We ran LDA on C1 Mg1 Y3 (space group Pm-3m) and found that its density of states within about 0.2 eV of the Fermi energy is 1.349 states/eV per atom, its G_VRH is 42.75 GPa, its isotropic Young's modulus in the Voigt–Reuss–Hill (VRH) scheme is 107.5 GPa, its c11 is 126.1 GPa, its c12 is 47.47 GPa and its c44 is 45.21 GPa.
When La2FeZnO6 (space group R-3) (at 20 GPa) is calculated with PBEsol, the density of states within about 0.2 eV of the Fermi energy is 0.502 states/eV per atom, the spin polarization around the Fermi energy is -100 % and the largest atomic spin magnetic moment is 1.580 Bohr magnetons.
When Pt3 Ru2 (space group R-3m) (+2.4% biaxial strain in the (0001) plane) is calculated with r2SCAN+SOC, the density of states within about 0.2 eV of the Fermi energy is 1.109 states/eV per atom, the strain energy is 28.28 meV atom⁻¹ and the direction-averaged in-plane stress σip (positive for tension) is 12.05 GPa.
When AlB2-type TiB₂ (+1.2% biaxial strain in the (10-10) plane) is calculated with r²SCAN, the density of states within about 0.2 eV of the Fermi energy is 0.135 states/eV per atom, the strain energy is 4.875 meV atom⁻¹ and the direction-averaged in-plane stress σip (positive for tension) is 7.457 GPa.
We ran r²SCAN on Fe6 Ga1 Ge1 (space group P4/mmm) and found that its density of states within about 0.2 eV of the Fermi energy is 0.441 states/eV per atom, its spin polarization around the Fermi energy is 11.30 % and its largest atomic spin magnetic moment is 2.663 Bohr magnetons.
When L21 MgNi₂Sb is calculated with PBEsol, the density of states within about 0.2 eV of the Fermi energy is 0.416 states/eV per atom and the mean magnitude of the group velocity on the Fermi surface is 6.330 10⁵ m/s.
When W2Mo3N5 (space group P-6m2) is calculated with LDA (VWN), the density of states within about 0.2 eV of the Fermi energy is 0.558 states/eV per atom.
When fcc Au (-1.5% uniaxial strain along [001]) is calculated with WC, the density of states within about 0.2 eV of the Fermi energy is 0.287 states/eV per atom, the mean magnitude of the group velocity on the Fermi surface is 13.27 10⁵ m/s, the direction-averaged Drude plasma frequency is 8.872 eV, the Drude plasma frequency for light polarized in the basal plane is 8.885 eV, the Drude ħω_p (c-axis component) is 8.845 eV and the ρ × λ (directional average) is 8.392 10⁻¹⁶ Ω m². Experiment gives unstrained Au (Fm-3m) a plasma energy of 8.45 eV (Drude fit to optical data), a plasma energy of 9.03 eV and a plasma energy of 9.1 eV (Drude plasma energy).
When Al1 C2 Mg1 V4 (space group P-6m2) is calculated with vdW-DF-C09, the density of states within about 0.2 eV of the Fermi energy is 0.594 states/eV per atom.
We ran TASK on Sn4 Sr1 (space group I4/mmm) and found that its density of states within about 0.2 eV of the Fermi energy is 0.373 states/eV per atom.
When Hf2 N3 Y1 (space group I4/mmm) is calculated with optB88-vdW, the density of states within about 0.2 eV of the Fermi energy is 0.238 states/eV per atom.
When Al1 Nb1 (space group P-6m2) is calculated with PBEsol, the density of states within about 0.2 eV of the Fermi energy is 0.729 states/eV per atom, the mean magnitude of the group velocity on the Fermi surface is 4.676 10⁵ m/s, the G_VRH is 55.17 GPa, the isotropic Young's modulus in the Voigt–Reuss–Hill (VRH) scheme is 147.1 GPa, the c11 is 203.6 GPa and the c12 is 153.3 GPa.
When La2NiCuGe2 (space group P-6m2) is calculated with r²SCAN, the density of states within about 0.2 eV of the Fermi energy is 0.558 states/eV per atom, the direction-averaged Drude plasma frequency is 3.018 eV, the Drude plasma frequency for light polarized in the basal plane is 3.651 eV, the Drude ħω_p (c-axis component) is 0.821 eV, the ρ × λ (directional average) is 26.97 10⁻¹⁶ Ω m² and the ab-plane ρ × λ is 18.51 10⁻¹⁶ Ω m².
When Si1 Ta1 (space group P2₁3) is calculated with LAK, the density of states within about 0.2 eV of the Fermi energy is 0.271 states/eV per atom.
We ran LDA (VWN) on Cu1 Ge1 Ti2 (space group P4/mmm) (-0.5% biaxial strain in the (001) plane) and found that its density of states within about 0.2 eV of the Fermi energy is 1.017 states/eV per atom and its mean magnitude of the group velocity on the Fermi surface is 2.609 10⁵ m/s.
When MgYAlGe2 (space group P3m1) is calculated with MS-B86bl, the density of states within about 0.2 eV of the Fermi energy is 0.154 states/eV per atom.